DFT-r2SCAN predicts that Ca2HfO4 (space group Pbca, #61) has a magnetic moment per atom of 0.00 Bohr magnetons per atom.
r²SCAN+D4 gives the (012) surface of PtHfTe4 (space group Pmn21, #31) a specific surface energy of 0.37 J/m^2.
DFT-r2SCAN gives the (10-11) surface of Ca2Pd5Au12 (space group R-3m) (remark: on (10−11), with the saddle 0.12 eV below the gas) a dissociative adsorption barrier of gas-phase H2 (r2SCAN) of 0 eV.
RPA, on RPBE's structures gives the (001) surface of Y3Ni3Si (space group Cmcm) (sites: 2) an E_ads^RPA(CO) of -2.48 eV.
band alignment in G0W0 (on r²SCAN's bands) predicts that the (001) surface of PbZrO4 (space group I41/a) (remark: about 0.8 eV less on a face of like energy) has a quasiparticle ionisation energy (IE) from G_0W_0 of 8.27 eV and a depth of the G0W0 conduction band minimum below the vacuum level at the most stable surface of 5.21 eV.
r²SCAN+rVV10 predicts that KTl(CN)4 (space group I41/a, #88) has a formation enthalpy of 0.34 eV atom⁻¹.
DFT-HSE06 gives In2TeSe4 (space group I4/m, #87) a theoretical minimum direct band gap of 2.21 eV.
DFT-r2SCAN gives Ag2Cr3TaS8 (space group R-3m) a formation enthalpy of -0.89 eV atom⁻¹.
DFT-r2SCAN gives La4Zr3O12 (space group R-3, #148) a bulk modulus B_0 of 148 GPa.
DFT-r2SCAN predicts that the (11-20) surface of Ca2RhZn6 (space group P-3m1, #164) has a specific surface energy of 0.89 J/m^2.
DFT-r2SCAN gives Sr15Cu8MgIr8O48 (space group P1) a maximum magnetic moment on an individual atom of 1.09 μ_B, a J_s of 0.00 T and an energy advantage of parallel spin alignment over the best alternative arrangement of -32 meV per magnetic atom.
r²SCAN+rVV10 predicts that Cd3InSbTe3 (space group R3m, #160) has a shear modulus of 15 GPa and a Young's modulus (Y) of 40 GPa.
DFT-r2SCAN gives ThNi2P2 (space group P4/nmm) a cell volume per atom of 15.1 Å³/atom.
DFT-r2SCAN gives a neutral Ta vacancy defect in Li3TaO4 (space group P2/c, #13) (tantalum-rich environment) a ΔE_f of 14.57 eV.
r²SCAN+U predicts that ZrV3O9 (space group Cc) (remark: the magnetic order is undecided) has a magnetic moment per atom of 0.08 Bohr magnetons per atom.
DFT-r2SCAN gives HoSbO4 (space group P-1) a cell volume per atom of 12.4 Å³/atom.
r²SCAN+U predicts that Mg3WO6 (space group R-3, #148) has a magnetic moment per atom of 0.00 Bohr magnetons per atom.
DFT-r2SCAN gives LaAuGe (space group P63mc) a formation enthalpy of -0.98 eV atom⁻¹.
DFT-r2SCAN predicts that Zn15RhO16 (space group Cm, #8) has a shear modulus of 39 GPa and a Young's modulus (Y) of 106 GPa.
DFT-r2SCAN gives Sc4In2O9 (space group P-3c1, #165) a hydrogenic donor binding energy of 35.0 meV, a donor Bohr radius of 12.5 Å and a static relative permittivity ε_r screening a point charge of 16.3.
DFT-HSE06 gives Ge2TeSe (space group R3m, #160) a theoretical energy band gap of 0.77 eV.
DFT-r2SCAN predicts that Y3Al4 (space group Immm) (remark: the magnetic order is undecided) has a maximum magnetic moment on an individual atom of 0.19 μ_B, a J_s of 0.07 T, an abs((N_↑ − N_↓)/(N_↑ + N_↓)) at E_F of 22 % and an energy advantage of parallel spin alignment over the best alternative arrangement of 1 meV per magnetic atom.
Experiment gives SnTe (Fm-3m) a band gap of 0.2 eV. DFT-HSE06 gives rock salt SnTe a theoretical energy band gap of 0.20 eV.
DFT-r2SCAN gives CaIn2 (space group P63/mmc, #194) a Wulff shape elongation of 1, a Wulff shape flatness of 1.06, a surface area fraction of the dominant form on the equilibrium crystal shape of 53 %, a Wulff-averaged surface energy of 0.81 J/m^2, a 5 nm particle formation energy of -0.422 eV atom⁻¹ and a Wadell sphericity of the Wulff polyhedron of 0.96.